Simulation summary

SevenNet-l3i5 (machine-learned potential) gives ordered Hg3Sb1.5As0.5 (R-3m) an elastic constant C44 of 3.58 GPa, a Poisson's ratio (Hill average) of 0.451, a longitudinal speed of sound in a polycrystal of 2.173 km/s, a transverse speed of sound in a polycrystal of 0.648 km/s and an elastic Debye temperature of 69.08 K.
DFT (PBEsol) predicts that CoPt2Al (R3m) has a density of 14.53 g/cm³, a mean distance to the nearest neighbour of 2.516 Å, a lattice constant a of 2.741 Å, a lattice constant c of 25.10 Å and a mean distance from the Al site to its 12 nearest neighbours of 2.627 Å.
DFT (LDA) predicts that TaSi2 (I4/mmm) has a density of states within about 0.2 eV of the Fermi level of 0.288 states/eV per atom and a mean Fermi velocity of 7.341 10⁵ m/s.
DFT (PBE) predicts that Co9Rh (Amm2) has a formation energy of 0.01 eV per atom.
DFT (PBE) gives Hg2SSe (P-4m2) a lattice constant a of 4.339 Å, a lattice constant c of 6.139 Å, a density of 7.361 g/cm³ and a mean distance to the nearest neighbour of 2.637 Å.
SevenNet-0 (machine-learned potential) gives Co2AgCu (P-6m2) an elastic constant C44 of 32.61 GPa, a Poisson's ratio (Hill average) of 0.350, a longitudinal speed of sound in a polycrystal of 4.797 km/s, a transverse speed of sound in a polycrystal of 2.303 km/s and an elastic Debye temperature of 326.4 K.
SevenNet-l3i5+D3(BJ) (machine-learned potential) gives Na3LiS4 (P-3m1) (+1.2% biaxial strain in the (0001) plane) a volume of 19.7 Å³ per atom.
DFT (r2SCAN) predicts that LaPd5 (P6/mmm) (under biaxial strain of +3% in the (0001) plane) has a strain normal to the (0001) plane of -2.778 %.
DFT (PBE) predicts that an atomically thin sheet of SnSTe (remark: doubtful) has a work function of 5.01 eV.
DFT (PBEsol) predicts that PbHf2SiO8 (P3m1) (at a pressure of 8 GPa) has a volume of 24.6 Å³ per atom.
DFT (LDA) predicts that Ga6PAs5 (P3m1) has a formation energy of -0.32 eV per atom.
r2SCAN+rVV10 gives ordered Sn0.5Ge0.5Se2 (P-3m1) (remark: doubtful: it includes the strain energy of another functional's geometry) a formation energy of -0.29 eV per atom.
r2SCAN+D4 predicts that InB3Sb4 (P-43m) has a lowest optical phonon at the zone centre (negative if imaginary) of 75.07 cm⁻¹.
MACE-MPA-0 (machine-learned potential) gives Sr3Al2Sn2 (Immm) (under biaxial strain of +4.5% in the (001) plane) an energy relative to the unstrained cell of 25.99 meV/atom and a mean in-plane stress, positive in tension of 2.624 GPa.
PBE+D3(BJ) gives Zr2SSe3 (P-3m1) (P-3m1 order with 12% unlike pairs) a formation energy of -1.42 eV per atom.
DFT (PBEsol) gives an atomically thin sheet of CrTe2 (uniaxial strain εxx = -0.8%, x ∥ shortest lattice vector) a density of states within about 0.2 eV of the Fermi level of 0.623 states/eV per atom, a spin polarisation near the Fermi level of 70.27 %, a largest spin moment on one atom of 2.459 μB, an energy relative to the unstrained cell of 0.322 meV/atom and a uniaxial stress, positive in tension of -0.249 N/m.
DFT (PBEsol) predicts that MoSb2 (Pnnm) (on the lattice of CrSb2) has a mean distance to the nearest neighbour of 2.644 Å and a mean distance from the Mo site to its 6 nearest neighbours of 2.649 Å.
DFT (LDA) predicts that PbMnCl6 (Pmma) has a largest spin moment on one atom of 3.652 μB.
WC predicts that Zn3InGaO6 (R3m) (at a pressure of 3 GPa) has a hole mass (harmonic mean over directions) of 0.958 m_e.
DFT (LDA) predicts that ordered In0.625Ga0.375Te (P3m1) (remark: doubtful: it includes the strain energy of another functional's geometry) has a formation energy of -0.27 eV per atom.
MACE-MPA-0 (machine-learned potential) predicts that ordered Ge0.25Si0.75 (P3m1) (+0.8% uniaxial strain parallel to [0001]) has a volume of 21.3 Å³ per atom.
WC gives HgS (P63mc) (+2.25% biaxial strain in the (0001) plane) an energy relative to the unstrained cell of 7.060 meV/atom and a mean in-plane stress, positive in tension of 1.948 GPa.
DFT (PBEsol) predicts that Y2ScGaN4 (P2/m) has a mean electron effective mass of 0.20 electron masses.
PET-OMat-S (machine-learned potential) predicts that GaAl5P5Sb (Cm) has a formation energy of -0.48 eV per atom.
DFT (r2SCAN) gives Si (P6_3/mmc) a lowest optical phonon at the zone centre (negative if imaginary) of -92.78 cm⁻¹.
Measurements on MgZnO2 (alloy, P63mc) find a band gap of 4.5 eV (film). DFT (PBE) predicts that MgZnO2 (P4/nmm) has a calculated smallest direct gap of 2.720 eV.
DFT (LDA) gives Ni3Cu3Sn2 (Pm) (under biaxial strain of +1.5% in the (001) plane) a volume of 12.9 Å³ per atom.
rev-vdW-DF2 gives YSc2In2N5 (Immm) (remark: doubtful) a hole mass (harmonic mean over directions) of 0.480 m_e.
DFT (r2SCAN) predicts that HgZnSSe (R3m) (under biaxial strain of +3% in the (0001) plane) has a calculated smallest direct gap of 0.528 eV.
DFT (PBE) predicts that ordered Mg0.75Zn0.25S (Pm-3m) (under biaxial strain of -0.75% in the (001) plane) has an energy relative to the unstrained cell of 1.001 meV/atom and a mean in-plane stress, positive in tension of -1.198 GPa.
DFT (r2SCAN) predicts that WMo3Se2Te6 (P3m1) has a calculated smallest direct gap of 0.366 eV.
DFT (PBE) gives B8N7P (Cm) (+1.6% uniaxial strain along [100]) an energy relative to the unstrained cell of 3.754 meV/atom and a uniaxial stress, positive in tension of 11.53 GPa.